DFT results

When F2Pb (Fm-3m) is calculated with PBEsol (remark: without LO-TO splitting), the highest phonon wavenumber at q = 0 (without LO–TO splitting) is 251 cm^-1. As measured, it has a highest zone-centre phonon of 257 cm⁻¹ (300 K, Raman scattering).

We ran PET-OMAD-S (machine-learned potential) on ZnCdBeTe3 (P3m1) (remark: without LO-TO splitting) and found that its highest phonon wavenumber at q = 0 (without LO–TO splitting) is 467 cm^-1.

When RhRu (R-3m) is calculated with r2SCAN (remark: without LO-TO splitting), the highest phonon wavenumber at q = 0 (without LO–TO splitting) is 206 cm^-1.

We ran PBEsol on AgAl3 (P4/mmm) (remark: without LO-TO splitting) and found that its highest phonon wavenumber at q = 0 (without LO–TO splitting) is 292 cm^-1.

We ran PBEsol on TaZrCN (P4/mmm) (remark: without LO-TO splitting) and found that its highest phonon wavenumber at q = 0 (without LO–TO splitting) is 611 cm^-1.

When NbTa2CN2 (P-6m2) is calculated with PBEsol (remark: without LO-TO splitting), the highest phonon wavenumber at q = 0 (without LO–TO splitting) is 691 cm^-1.

We ran PBE on gray tin (Sn) ((001)-plane biaxial strain: +1%, cell clamped out of plane) (remark: without LO-TO splitting) and found that its highest phonon wavenumber at q = 0 (without LO–TO splitting) is 178 cm^-1. In experiments on Sn (diamond cubic (alpha-Sn), Fd-3m), the highest zone-centre phonon is 198 cm⁻¹ (film, 300 K, Raman spectroscopy).

We ran PBE on B2 AlIr (Pm-3m) (remark: without LO-TO splitting) and found that its highest phonon wavenumber at q = 0 (without LO–TO splitting) is 293 cm^-1.

When Ta2RuCu (I4/mmm) is calculated with PET-OMAD-S (machine-learned potential) (remark: without LO-TO splitting), the highest phonon wavenumber at q = 0 (without LO–TO splitting) is 226 cm^-1.

We ran LAK on ScKTe2 (R-3m) (remark: without LO-TO splitting) and found that its highest phonon wavenumber at q = 0 (without LO–TO splitting) is 228 cm^-1.

When Zr3MoN4 (P-6m2) is calculated with PBEsol (remark: without LO-TO splitting), the highest phonon wavenumber at q = 0 (without LO–TO splitting) is 616 cm^-1.

We ran PET-OMAD-S (machine-learned potential) on hexagonal K3Sb (remark: without LO-TO splitting) and found that its highest phonon wavenumber at q = 0 (without LO–TO splitting) is 130 cm^-1.